[GGA-PBE] SnTi2PbO6 in P4/mmm: V/N = 12.4 A^3/atom
[SevenNet-0 (machine-learned potential)] TaVGe4 in Pmc21, uniaxial strain ε = -1% along [001]: V/N = 16.3 A^3/atom
[GGA-PBE] Ru3Ni in P-6m2: V/N = 13.2 A^3/atom
[GGA-PBEsol] WMoPt2 in Pm: V/N = 15.1 A^3/atom
[PET-OMat-S (machine-learned potential)] In5Sb4Bi in Imm2, -1.5% biaxial strain in the (001) plane: V/N = 36.8 A^3/atom
[GGA-PBEsol] Ge2GaSbTe5 in Cm: V/N = 27.8 A^3/atom
[WC] PbZrBa2O6 in P4/mmm: V/N = 15.3 A^3/atom
[GGA-PBEsol] Zr4O7Te in Pmm2: V/N = 14.1 A^3/atom
[PET-MAD-S 1.6 (machine-learned potential)] rocksalt TiC: V/N = 10.3 A^3/atom; vs observed: volume 10.13 Å³/atom (diffraction)
[GGA-PBE] Ru4C in Pm-3m: V/N = 12.8 A^3/atom
[GGA-PBEsol] NbZr2N3 in P-3m1: V/N = 11.3 A^3/atom
[PET-OMat-S (machine-learned potential)] ordered Ta0.25Nb0.75P in C2: V/N = 16.1 A^3/atom
[PET-OMat-S (machine-learned potential)] Cu7MnSb4 in Amm2, uniaxial strain ε = -1% along [001]: V/N = 16.6 A^3/atom
[GGA-PBE] C15 Ni2Ca in Fd-3m: V/N = 15.6 A^3/atom
[GGA-PBE] wurtzite ZnO, under 5 GPa pressure: V/N = 12.0 A^3/atom; vs observed: ZnO (P63mc) at ambient pressure: volume 11.90 Å³/atom (298 K, diffraction)
[PET-OMat-S+D3(BJ) (machine-learned potential)] Sb2S3 in C2/m: V/N = 24.1 A^3/atom; vs observed: Sb2S3 (Pnma): volume 24.37 Å³/atom (diffraction)